NiPt2CoSi4 (Pm) / r2SCAN meta-GGA / atomic volume 13.3 Å3/atom
hcp elemental tantalum / spline MEAM (force field) / atomic volume 19.4 Å3/atom [observed: Ta (P-421m): volume = 18.44 Å³/atom (295 K, diffraction)]
Ta3Si5 (P4/mmm) / r2SCAN meta-GGA / atomic volume 14.9 Å3/atom
AlB3N4 (Imm2), at p = 0.5 GPa / PBE+D3(BJ) / atomic volume 9.7 Å3/atom
GeSi11 (R3) / GFN1-xTB (tight binding) / atomic volume 22.2 Å3/atom
ZnSO4 (zinc(II) sulfate) (F-43m), at p = 1.5 GPa / DFT (PBEsol) / atomic volume 19.3 Å3/atom [observed: ZnSO4 (Pnma) at ambient pressure: volume = 11.48 Å³/atom (diffraction)]
FeCu2Ca3O6 (P4/mmm) / DFT (PBEsol) / atomic volume 11.6 Å3/atom
Li2O (dilithium oxide) (Fm-3m) / SevenNet-0 (machine-learned potential) / atomic volume 8.4 Å3/atom [observed: volume = 8.19 Å³/atom (diffraction)]
Li3Te4NbO12 (P1) / DFT (PBE) / atomic volume 14.6 Å3/atom
ordered AlP0.5Sb0.5 (P3m1), -2% axial strain in the [11-20] direction / DFT (PBEsol) / atomic volume 24.3 Å3/atom
B2AsSb (Pmm2) / DFT (PBEsol) / atomic volume 15.6 Å3/atom
PtKCsF6 (F-43m) / DFT (PBE) / atomic volume 20.3 Å3/atom
In2SiGeO7 (Cm) / DFT (PBEsol) / atomic volume 12.5 Å3/atom
Fe7Co (Im-3m), -2% uniaxial strain along [110] / DFT (PBE) / atomic volume 11.4 Å3/atom
BN (boron nitride) (P-6m2) / r²SCAN+rVV10 / atomic volume 8.8 Å3/atom [observed: BN (F-43m): volume = 5.91 Å³/atom (diffraction)]
HfTa3O8 (Pmmm), -3% uniaxial strain along [010] / DFT (PBEsol) / atomic volume 11.7 Å3/atom